DFT results

compound & space group & case & method & mean atomic volume [Å³/atom] & measured \\
\hline
C2H6Zn & P21/c & at 1 GPa & r2SCAN+rVV10 & 8.5 & C2H6Zn (P21/c) at ambient pressure: volume = 10.61 Å³/atom (150 K, diffraction) \\